Calculated properties

ordered W0.5Mo0.5O3 in P4mm, no. 99, +2% biaxial strain in the (001) plane; HSE06@PBE; calculated smallest direct gap 1.775 eV
Ba2AlTaO6 in Fm-3m, no. 225, started as C2/m; r2SCAN+D3(BJ); ΔHf -3.35 eV/atom
Hf3N4 in I-43d, no. 220; PBEsol; cell volume per atom 15.1 Å^3/atom
PbSn2Se3 in P-3m1, no. 164; PBEsol; cell volume per atom 27.0 Å^3/atom
VSnS4 in Cmmm, no. 65, at 3 GPa; PBEsol; magnetic moment per atom 0.17 μB per atom
Rb2VPAs in Immm, no. 71; PBE; magnetic moment per atom 0.40 μB per atom
hexagonal-diamond Ge in P6_3/mmc, no. 194, +2.4% biaxial strain in the (10-10) plane; GFN1-xTB (tight binding); strain energy per atom 10.75 meV per atom; mean in-plane normal stress in the tension-positive convention 2.893 GPa
Ni2Ge in Pnma; WC; cell volume per atom 11.6 Å^3/atom
2H-WSSe in P6_3mc, no. 186; PBE+D3(BJ); mass per unit volume 8.807 g/cm3; average nearest-neighbor distance ⟨dNN⟩ 2.452 Å; lattice parameter a 3.214 Å; length of lattice vector c 12.43 Å; mean W-site bond distance (CN = 6) 2.471 Å
PtTe2, atomically thin sheet, +2% biaxial strain in its plane; revPBE; lowest ω_opt(Γ) (< 0 if imaginary) 120.4 cm⁻¹
VRu in Pm-3m, on the lattice of VFe; PBEsol (remark: without LO-TO splitting); ω_max(Γ) 203 cm⁻¹
VCo2Pb in Fm-3m; WC; calculated band gap Eg 0.00 eV
rhombohedral Sb2Se3; PBE+D3; lowest ω_opt(Γ) (< 0 if imaginary) 54.07 cm⁻¹
Al2Mn in Fm-3m, no. 225; vdW-DF-cx; density of states within about 0.2 eV of the Fermi energy 0.823 states/eV per atom; mean Fermi velocity ⟨vF⟩ 4.258 10⁵ m/s; spin polarization around the Fermi energy -38.15 %; maximum atom-resolved spin moment 2.678 Bohr magnetons
ordered GaTe0.5Se0.5, atomically thin sheet, +3% biaxial strain in its plane; LDA (remark: doubtful); electron affinity χ 4.88 eV
ordered NaReAs0.5P0.5 in P4mm, no. 99, -1.5% biaxial strain in the (001) plane; PBE; density of states within about 0.2 eV of the Fermi energy 0.486 states/eV per atom; strain energy per atom 6.141 meV per atom; mean in-plane normal stress in the tension-positive convention -3.557 GPa
VSnSe4, atomically thin sheet; PBE (remark: doubtful); density of states within about 0.2 eV of the Fermi energy 0.471 states/eV per atom; spin polarization around the Fermi energy 55.76 %; maximum atom-resolved spin moment 0.862 Bohr magnetons
ordered Sc0.5Al0.5N in P4/mmm, no. 123, +1.6% biaxial strain in the (110) plane; PBE; strain energy per atom 6.275 meV per atom; mean in-plane normal stress in the tension-positive convention 6.128 GPa
osbornite (TiN); PBE; cell volume per atom 9.6 Å^3/atom [observed: volume 9.49 Å³/atom (diffraction)]
w-BN in P63mc; mBJ; electron effective mass m* 0.44 mₑ
CaPbTi2O6 in P4/mmm, no. 123; r2SCAN; cell volume per atom 11.8 Å^3/atom
BiScO3 in R-3c, no. 167; PBEsol; calculated smallest direct gap 2.055 eV
Co4IrSi10 in C2/m, no. 12; PBE; cell volume per atom 13.3 Å^3/atom
Co3Ni4Sn4 in P3m1, no. 156; PBEsol; lattice parameter a 4.184 Å; length of lattice vector c 10.20 Å; mass per unit volume 9.518 g/cm3; average nearest-neighbor distance ⟨dNN⟩ 2.476 Å
L10-ordered FePt, -1% biaxial strain in the (001) plane; LDA; mean Fermi velocity ⟨vF⟩ 4.300 10⁵ m/s; spin polarization around the Fermi energy -8.21 %; maximum atom-resolved spin moment 2.628 Bohr magnetons; strain energy per atom 3.320 meV per atom; mean in-plane normal stress in the tension-positive convention -4.137 GPa [observed: FePt (P4/mmm): ordered moment 2.8 μB (for Fe, by neutron diffraction, on a bulk sample)]
Co3Cu2 in P-3m1, no. 164, +3.6% uniaxial strain along [0001]; PBEsol (remark: doubtful); strain energy per atom 12.27 meV per atom
zinc-blende MgSe in F-43m; PBEsol; isotropic Poisson ratio (VRH) 0.358; vL (polycrystal) 4.558 km/s; speed of sound (shear waves, polycrystal) 2.144 km/s; elastic-constant Debye temperature TD 242.1 K
BaV2O5 in C2, no. 5; PBE+U; maximum atom-resolved spin moment 1.010 Bohr magnetons
TiNb2N3 in P-3m1, no. 164; PBE; lattice parameter a 3.060 Å; length of lattice vector c 7.661 Å; mass per unit volume 7.370 g/cm3; average nearest-neighbor distance ⟨dNN⟩ 2.168 Å
Li4NbO4 in I4/m, no. 87, at 16 GPa; PBEsol; lattice parameter a 7.246 Å; length of lattice vector c 3.116 Å; mass per unit volume 3.748 g/cm3; average nearest-neighbor distance ⟨dNN⟩ 1.811 Å; minimum first-shell coordination distance d_min of O 1.798 Å; longest O–neighbour distance in the first coordination sphere 1.984 Å
PbGeSiN4 in I2_12_12_1, no. 24; RPBE; calculated smallest direct gap 0.676 eV
Be3MgO4 in I-42m, no. 121; PBE; calculated smallest direct gap 5.683 eV